Computed values

Crystal & Space group & System & Theory & Remark & Result & experimental value \\
\hline
lead metastannate & I4/mcm & (001) in-plane biaxial strain of +1.5% & HSE06 & - & volume 14 Å³ per atom & unstrained PbSnO3 (Fd-3m): volume = 15.39 Å³/atom (diffraction) \\
Al₃Co₈Mg₄Si & Pm3̄m & at the lattice parameters of Mg₄Rh₈Al₃Si & r2SCAN & doubtful & density of states within about 0.4 eV of the Fermi level 0.596 states/eV per atom & - \\
Al₅As₈Ga₃ & Cm & uniaxial [001] strain of +0.75% & PBEsol & - & volume 23 Å³ per atom & - \\
Co₂HfNi₂Zn₂Zr & P4̄m2 & - & HSE06 & - & computed band gap 0.0 eV & - \\
CoGeIrMn & F4̄3m & - & r2SCAN-L & - & density of states within about 0.2 eV of the Fermi level 0.262 states/eV per atom; mean Fermi velocity 5.977 10⁵ m/s; spin polarisation near the Fermi level 93.45 %; largest spin moment on one atom 3.420 μB & - \\
Mg₃Mn₃Se₂Te₄ & P3m1 & - & PBEsol & - & lowest optical phonon at the zone centre (negative if imaginary) 24.90 cm⁻¹ & - \\
AlMn₂W & P4/mmm & at the lattice parameters of WMn₂In & PBEsol & - & net moment 0.2 μB per atom & - \\
CoPt₅ & P4/mmm & - & EAM (force field) & - & elastic constant C44 86.25 GPa; Poisson's ratio (Hill average) 0.383; longitudinal speed of sound in a polycrystal 4.241 km/s; transverse speed of sound in a polycrystal 1.844 km/s; elastic Debye temperature 255.3 K & - \\
anti-La2O3-type trimagnesium dinitride & - & (112̄0)-plane biaxial strain: +3%, cell clamped out of plane & PBEsol & - & hole mass (harmonic mean over directions) 0.340 m_e; energy relative to the unstrained cell 14.24 meV/atom; mean in-plane stress, positive in tension 6.653 GPa & - \\
Au₅Cr₃ & Cmmm & at a pressure of 2 GPa & PBEsol & not the ground state & density of states within about 0.2 eV of the Fermi level 0.821 states/eV per atom; spin polarisation near the Fermi level 43.45 %; largest spin moment on one atom 3.647 μB & - \\
B₄Cr₂Zr & Immm & - & MACE-MPA-0 (machine-learned potential) & - & bulk modulus 271 GPa & - \\
BiSe₃Sn & R3̄ & - & r2SCAN+D3(BJ) & - & volume 29 Å³ per atom & - \\
PdS2Br6 & P-1 & at 2 GPa & rev-vdW-DF2 & - & volume 26 Å³ per atom & - \\
Li₂NaRh₃S₆ & R3̄ & uniaxial [0001] strain of +1.6% & r2SCAN & - & computed smallest direct gap 1.290 eV & - \\
Ag₃LaO₄ & Pm3̄n & at the lattice parameters of LaCu₃O₄ & HSE06 & - & density of states within about 0.4 eV of the Fermi level 0.245 states/eV per atom & - \\
Cd₃Se₃Te₂Zn₂ & R3m & - & r2SCAN & - & energy of formation -0.5 eV per atom & - \\
AsGa₂In₄Sb₅ & Pmm2 & - & MACE-MPA-0 (machine-learned potential) & - & lowest optical phonon at the zone centre (negative if imaginary) 32.92 cm⁻¹ & - \\
YAuTe2 & P-3m1 & - & PBEsol & - & energy of formation -0.8 eV per atom & - \\
As₃NbSc₂ & I4/mmm & - & LAK & - & density of states within about 0.2 eV of the Fermi level 0.537 states/eV per atom & - \\
Cd₃PbS₄ & Pm & (001) in-plane biaxial strain of +0.75% & LDA & - & computed band gap 0.7 eV & - \\
GeO₄Sc₂ & R3̄m & at a pressure of 6 GPa & r2SCAN & - & hole mass (harmonic mean over directions) 2.252 m_e & - \\
KMg4PAs2 & P4/mmm & at 4 GPa & r2SCAN & doubtful & mean electron mass 0.32 electron masses & - \\
Pd₃Sc₂Y & P4/mmm & at a pressure of 2.5 GPa & LDA & - & density of states within about 0.2 eV of the Fermi level 0.685 states/eV per atom & - \\
TiRuCoAl & Pmmm & - & LDA & without LO-TO splitting & top optical phonon 407 cm⁻¹ & - \\
AsTiV & P6̄2m & - & r2SCAN & - & computed band gap 0.0 eV & - \\
o-hafnium(IV) oxide & Pca2₁ & - & PET-OMat-S (machine-learned potential) & - & bulk modulus 206 GPa & HfO2 (PbCl2 type, Pnma): bulk modulus = 340 GPa \\
Au4Ni & I4/mmm & - & EAM (force field) & - & lowest optical phonon at the zone centre (negative if imaginary) 52.94 cm⁻¹ & - \\
HfMn₂Ni₉ & I4/mmm & I4/mmm atomic arrangement with 56% mixed pairs & r2SCAN+rVV10 & - & net moment 0.9 μB per atom & - \\
BaSr2AlO4F & I4/mcm & -2.4% biaxial strain in the (110) plane, other dimensions held & PBEsol & - & computed smallest direct gap 4.678 eV & - \\
CaH2 & Fm-3m & +1% biaxial strain in the (001) plane & LAK & - & computed smallest direct gap 3.695 eV & - \\
As₂CaLaPd₂ & P3̄m1 & (0001) in-plane biaxial strain of -0.75% & r2SCAN & - & density of states within about 0.2 eV of the Fermi level 0.233 states/eV per atom; energy relative to the unstrained cell 1.982 meV/atom; mean in-plane stress, positive in tension -1.920 GPa & - \\
open-framework elemental silicon (Si24) & - & - & HSE06 & - & volume 22 Å³ per atom & Si (Fd-3m): volume = 20.02 Å³/atom (diffraction) \\